Computed values

monoclinic Ni₃PtSi₄ [Pm], +1% isotropic strain within the (001) plane by PBEsol → volume 12.7 Å³/atom
cubic ordered GaP₀.₂₅Sb₀.₇₅ [P4̄3m] by PBE → volume 27.5 Å³/atom
Fe2NF [P-4m2], at 5 GPa by LDA → volume 9.1 Å³/atom
rhombohedral Al₂BaO₆Zr [R32] by PBEsol → volume 10.8 Å³/atom
MoSb [P-6m2] by PBE → volume 20.0 Å³/atom
rhombohedral Ga₃O₇P [R3m] by MACE-MPA-0 (machine-learned potential) → volume 11.5 Å³/atom; vs measured: volume = 10.98 Å³/atom (293 K, diffraction)
trigonal Al₂Ga [P3̄m1] by r²SCAN → volume 16.2 Å³/atom
Sr2TiSnO6 [I4/m] by PBE → volume 12.9 Å³/atom
trigonal ordered Mo₀.₅W₀.₅S₂ [P3̄m1] by PBE+D3(BJ) → volume 17.3 Å³/atom
monoclinic NbSnTe₈Zr₂ [P2/m] by PBE → volume 31.8 Å³/atom
CuPt-type AgPt by EAM (force field) → volume 15.3 Å³/atom
Ta2Cu [P4/mmm] by revPBE → volume 18.3 Å³/atom